Computed values

* Ca2ZnN2 [I4/mmm]: PBEsol+D3(BJ) formation energy -0.91 eV per atom; vs lab value: formation enthalpy -0.7854 eV/atom (powder, high-temperature oxide melt drop solution calorimetry)
* HfTaVC2 [R3m]: DFT-r2SCAN formation energy -0.69 eV per atom
* rock-salt TiN [Fm-3m]: MACE-MPA-0 (machine-learned potential) formation energy -1.78 eV per atom; vs lab value: formation enthalpy -337.9 kJ/mol (B1, 298.15 K)
* Sc2InYN4 [R-3m]: DFT-PBEsol formation energy -1.44 eV per atom
* Hf2CuAl [Fm-3m]: DFT-PBE (remark: doubtful: it includes the strain energy of another functional's geometry) formation energy -0.20 eV per atom
* half-Heusler ZrCoSb [F-43m]: PET-OMat-S (machine-learned potential) formation energy -0.76 eV per atom
* TaMo [P4/nmm]: PET-OMAD-S (machine-learned potential) formation energy -0.12 eV per atom
* TiTaMoAl5 [P4/mmm]: DFT (LDA) (remark: doubtful: it includes the strain energy of another functional's geometry) formation energy -0.26 eV per atom
* BeTiSi [P6_3/mmc]: DFT-PBEsol formation energy -0.59 eV per atom
* alpha-MoB2: MACE-MPA-0 (machine-learned potential) formation energy -0.29 eV per atom; vs lab value: formation enthalpy -96.3 kJ/mol (hexagonal, 298 K)
* ScYAl2N4 [R3m]: DFT-PBE (remark: doubtful: it includes the strain energy of another functional's geometry) formation energy -1.32 eV per atom
* InAl2Sb2As [I-4m2]: PET-OMat-S (machine-learned potential) formation energy -0.20 eV per atom
* cubic Laves phase HfW2: DFT-r2SCAN formation energy -0.17 eV per atom
* PbSiGe2 [P-4m2]: DFT-PBEsol formation energy 0.22 eV per atom
* cubic CsCdCl3: DFT-PBEsol formation energy -1.53 eV per atom; vs lab value: CsCdCl3 (6-layer polytype, P63/mmc): formation enthalpy -873 kJ/mol (powder, 298.1 K, solution calorimetry)
* C15 HfZn2 [Fd-3m]: PW91 formation energy -0.20 eV per atom
* PdS [P42/mmc]: DFT-r2SCAN formation energy -0.47 eV per atom; vs lab value: PdS (P42/m): formation enthalpy -75 kJ/mol
* B2NP [Cm]: r²SCAN+D3(BJ) formation energy -0.45 eV per atom
* Zr2Si [I4/mcm]: SevenNet-l3i5 (machine-learned potential) formation energy -0.77 eV per atom; vs lab value: formation enthalpy -0.723 eV/atom (CuAl2 type, 298 K)
* VTaC2 [P-6m2]: DFT-PBE formation energy -0.38 eV per atom
* L12 Pt3Zn [Pm-3m]: PET-OMat-S (machine-learned potential) formation energy -0.33 eV per atom
* Ga3Pt [Pm-3n]: PET-OMAD-S (machine-learned potential) formation energy -0.34 eV per atom
* B11 TiAu [P4/nmm]: PET-OMat-S (machine-learned potential) formation energy -0.45 eV per atom
* CdCuSi [P6_3/mmc]: DFT-PBE (remark: doubtful: it includes the strain energy of another functional's geometry) formation energy 0.25 eV per atom